* Tl2Pb2Te3 in R-3m: r²SCAN+rVV10 bulk modulus 32 GPa
* monoclinic NaRh$_3$O$_6$ in C2/m, no. 12: r2SCAN (remark: the magnetic order is undecided) largest atomic moment 0.30 μB, magnetisation 0.07 T, size of the spin polarisation at Fermi level 28 %
* monoclinic RaCa$_7$W$_8$O$_{32}$ in C2, no. 5: r²SCANh density 6.36 g/cm³, energy above competing phases 23 meV/atom
* orthorhombic LaGaN in Cmcm, no. 63: r²SCAN+rVV10 shear modulus 55 GPa, Young's modulus 141 GPa
* rhombohedral Ca$_7$Ge$_2$S$_6$ in R$\bar{3}$m, no. 166, neutral vacancy on the sulfur sublattice, at the S-rich extreme: r²SCAN+rVV10 defect formation energy 5.37 eV
* IrGe2 in I41/acd: r2SCAN calculated band gap 0.00 eV
* Mg2ScO2(BO3) in P2/m, (001) surface: G0W0@r²SCAN, with the vacuum from r²SCAN (remark: a learned potential puts a cut that couldn't be used 0.62 J/m² lower) electron affinity by G0W0 at the most stable face 0.07 eV, ionisation energy by G0W0 at the most stable face 6.70 eV
* SrZr3C2N2 in R-3m, (0001) surface: r2SCAN (remark: on (0001), nearest to N and Sr) barrier to splitting adsorbed NH3 in r2SCAN 0.16 eV, transition-state energy for splitting NH3 in r2SCAN -0.77 eV
* monoclinic Cu$_3$POSe$_3$ in Cm, no. 8: r2SCAN volume 18.9 Å³ per atom
* orthorhombic Na$_2$Ti$_2$O$_5$ (001) in Ima2, no. 46: r2SCAN surface energy 0.76 J/m²
* triclinic Fe$_9$Si$_{13}$O$_{29}$(OH)$_9$N in P1, no. 1: r²SCAN+U+rVV10 (remark: the magnetic order is undecided) net moment 0.51 μB per atom
* orthorhombic LaBiSb in Cmcm, no. 63: r²SCAN+D4 net moment 0.00 μB per atom
* trigonal AgPH$_2$ in P3$_1$21, no. 152: r2SCAN shear modulus 2 GPa, Young's modulus 6 GPa
* monoclinic Li$_2$HoYTe$_4$ (10$\bar{1}$) in P2/m, no. 10: r²SCAN+rVV10 surface energy 0.58 J/m²
* 4H-SiC: r2SCAN bulk modulus 230 GPa [measured: bulk modulus 220 GPa (4H, 300 K)]
* Hf6AgHg in Pm-3, (210) surface: r²SCAN+rVV10 surface energy 2.22 J/m²
* orthorhombic ScAu$_2$Al in Cmcm, no. 63: r2SCAN bulk modulus 119 GPa
* tetragonal ScTaCo$_2$Sb$_2$ in I$\bar{4}$2d, no. 122: r2SCAN energy of formation -0.59 eV per atom
* triclinic Ag$_3$ZnIn in P$\bar{1}$, no. 2: r2SCAN shear modulus 27 GPa, Young's modulus 73 GPa
* β′-MgAg: r2SCAN energy of formation -0.21 eV per atom [measured: formation enthalpy -36.9 kJ/mol (at 273 K, by solution calorimetry)]
* tetragonal Ta$_2$WTe in P4/nmm, no. 129: r²SCAN+rVV10 net moment 0.00 μB per atom
* cubic Li$_5$RhPd$_4$In$_6$ (110) in F$\bar{4}$3m, no. 216: r2SCAN (remark: on the Li2RhPd2In3 side of (110), next to Rh) barrier to splitting gaseous CH4 in r2SCAN 0.76 eV, barrier to splitting adsorbed CH4 in r2SCAN 0.91 eV, transition-state energy for splitting CH4 in r2SCAN 0.76 eV
* orthorhombic ScNiAl (011) in Cmcm, no. 63, ISPIN = 1: r2SCAN work function 3.35 eV
* orthorhombic Ba$_3$VSe$_5$ (010) in Pnma, no. 62, slab: large: the study of adsorption in HSE06+D4 (starting from r²SCAN+rVV10's structures) adsorption energy of H by HSE06+D4 -0.32 eV
* rhombohedral Sc$_6$VO$_{12}$ in R$\bar{3}$, no. 148: r2SCAN density 4.06 g/cm³, energy above competing phases 100 meV/atom, cohesive energy 6.74 eV/atom, states at Fermi level 0.43 per eV per atom
* tetragonal AgMg$_2$GaSe$_4$ in I$\bar{4}$2m, no. 121: r²SCAN+rVV10 bulk modulus 55 GPa
* rhombohedral MgS in R3m, no. 160: r2SCAN volume 22.7 Å³ per atom [measured: MgS (Fm-3m): volume 17.61 Å³/atom (diffraction)]
* tetragonal ordered In$_{0.2}$Ga$_{0.8}$N in I$\bar{4}$, no. 82: r2SCAN bulk modulus 183 GPa
* BaMg4Te4S in P213: HSE06 calculated band gap 3.25 eV
* sphalerite ZnTe: HSE06+D3 calculated band gap 2.43 eV [measured: band gap 2.26 eV (bulk)]
* RbKPbSnBr2Cl4 in P-1, (001) surface: r²SCAN+rVV10 surface energy 0.21 J/m²
* Sr$_4$Al$_6$O$_{12}$Te sodalite: r2SCAN density 3.33 g/cm³, energy above competing phases -14 meV/atom, cohesive energy 6.06 eV/atom